[DFT (r2SCAN)] tantalum pentoxide in Pbam: mean atomic volume = 17.3 Å^3/atom [experimental value: Ta2O5 (Pmmm): volume 12.73 Å³/atom (diffraction)]
[DFT (PBE)] monoclinic copper(II) fluoride, uniaxial [001] strain of -3% (remark: not the ground state): mean atomic volume = 12.0 Å^3/atom [experimental value: unstrained CuF2 (P21/c): volume 11.45 Å³/atom (diffraction)]
[MS2] Sn₂Sb₂Te₅ in P1̄, 50% unlike-species pairs, P1̄ ordering (remark: doubtful: it includes the strain energy of another functional's geometry): ΔE relative to the Cm configuration = 0.537 meV atom⁻¹
[PET-OMAD-S+D3(BJ) (machine-learned potential)] tetradymite-type Sb2SeTe2 in R-3m: ΔE relative to C2/m = -46.84 meV atom⁻¹
[HSE06+D3(BJ)] 4H-silicon carbide: theoretical E_gap = 3.19 eV [experimental value: band gap 3.2 eV (4H, 298 K)]
[DFT (r2SCAN)] HfZn₄SiO₈ in I4̄: enthalpy of formation = -2.33 eV per atom
[LDA (VWN)] Mn₃Ge in Pm3̄m: magnetization M = 1.27 μB per atom [experimental value: Mn3Ge (D0_22, I4/mmm): saturation moment per atom 0.23 μB (298 K, composition Mn3.4Ge)]
[DFT (r2SCAN)] BiInCu₃Pd in P6̄m2: cell parameter a = 4.582 Å, lattice parameter c = 5.637 Å, crystallographic density Dx = 10.06 g cm⁻³, mean NN distance = 2.603 Å, distance from bismuth to the closest atom in its first coordination shell = 2.645 Å, maximum first-shell bond length around bismuth = 3.071 Å
[PW91] Ir₆GeAs in R3̄m: density of states within about 0.2 eV of the Fermi energy = 0.804 states/eV per atom
[DFT (PBE)] PbSrTi2O6 in P4/mmm, on the lattice of PbCaTi2O6: hole effective mass (harmonic mean over directions) = 0.494 m_e
[MACE-MPA-0 (machine-learned potential)] NbTaLi₂O₆ in R3̄, ε_biax = +0.8% in the (0001) plane: mean atomic volume = 11.1 Å^3/atom
[DFT (PBE)] orthorhombic platinum silicide in Pnma, strained +1.5% in shear between [001] and [100]: mean NN distance = 2.437 Å, distance from silicon to the closest atom in its first coordination shell = 2.423 Å, maximum first-shell bond length around silicon = 2.893 Å
[DFT (PBEsol)] Zn₅Mg₂O₇ in Cm, ε_biax = -2.4% in the (001) plane: cell parameter a = 13.63 Å, unit cell dimension b = 3.161 Å, lattice parameter c = 8.000 Å, crystallographic density Dx = 5.008 g cm⁻³, mean NN distance = 1.954 Å, distance from oxygen to the closest atom in its first coordination shell = 1.943 Å
[DFT (PBE)] AlB2-type tantalum diboride, ε_biax = +1.5% in the (0001) plane (remark: without LO-TO splitting): highest optical phonon frequency at Γ = 744 cm⁻¹
[PBE+U] Fe₂K₂Cs₄O₅ in P4₂/mnm: mean atomic volume = 25.7 Å^3/atom
[DFT (PBE)] TmVMn4Fe7 in Imm2: cell parameter a = 4.603 Å, unit cell dimension b = 8.339 Å, lattice parameter c = 8.374 Å
[DFT-LDA] TaW3O8 in Pmmm, -0.75% biaxial strain in the (100) plane: density of states within about 0.4 eV of the Fermi energy = 0.399 states/eV per atom
[CHGNet 0.3.0+D3(BJ) (machine-learned potential)] SnTiBa₂O₆ in P4/mmm, ε_biax = -0.5% in the (001) plane: mean atomic volume = 13.6 Å^3/atom
[DFT (r2SCAN)] TiAl₂BaO₆ in P4/mmm: crystallographic density Dx = 5.420 g cm⁻³, mean NN distance = 1.980 Å, cell parameter a = 3.727 Å, lattice parameter c = 7.392 Å, average nearest-neighbor distance at the 12-coordinate Ti site = 2.495 Å
[r²SCAN+rVV10] Zr2SSe2Te in Cm (remark: doubtful): density of states within about 0.2 eV of the Fermi energy = 0.078 states/eV per atom
[RPBE+D3] InB₃Sb₄ in P4̄3m (remark: doubtful): Vickers hardness (empirical model) = 7.061 GPa, isotropic aggregate VP = 4.835 km s⁻¹, vt (polycrystal) = 2.820 km s⁻¹, Debye temperature from elastic constants = 330.4 K
[DFT (PBEsol)] wurtzite SiGe in P6₃mc: lowest zone-centre optic mode frequency (negative when imaginary) = 66.16 cm⁻¹
[PW91] Ba₂NF in P3̄m1, ε_biax = +4.5% in the (0001) plane: electron band mass = 0.31 m_e
[hybrid DFT (HSE06)] Sc3AlN4 in Pm, -3% biaxial strain in the (010) plane, other dimensions held (remark: doubtful: it includes the strain energy of another functional's geometry): energy difference ΔE with respect to the unstrained lattice = 14.30 meV atom⁻¹
[DFT (PBE)] MnAu in Pm3̄m, fixed VMn cell: density of states within about 0.2 eV of the Fermi energy = 0.933 states/eV per atom, average Fermi velocity = 3.856 10⁵ m/s, spin polarisation in the vicinity of the Fermi level = -56.02 %, maximum local spin moment = 3.022 μ_B [experimental value: unstrained MnAu (body-centred tetragonal, c/a < 1, P4/mmm): ordered moment 4.2 μB (for Mn)]
[DFT (PBEsol)] Ge3ZrSn2O9 in Cmmm: enthalpy of formation = -1.54 eV per atom
[PBE+D3(BJ)] LiHO in Pmc2₁ (remark: doubtful): hole effective mass (harmonic mean over directions) = 2.276 m_e
[DFT (PBEsol)] Mo₂AlCuO₈ in P2: mean atomic volume = 10.2 Å^3/atom
[MACE-MPA-0 (machine-learned potential)] SnZrPb₂O₆ in R3m: lowest zone-centre optic mode frequency (negative when imaginary) = -84.36 cm⁻¹
[DFT (PBE)] SnZnPAs in I2₁2₁2₁: maximum first-shell bond length around arsenic = 2.637 Å
[DFT (PBEsol)] InPN2 in P3m1, on the lattice of InBN2: mean NN distance = 1.771 Å, mean first-shell distance ⟨R⟩ for the P site = 1.613 Å
[r²SCAN+rVV10] MoWS₂Te₂ in P6̄m2: mean atomic volume = 21.5 Å^3/atom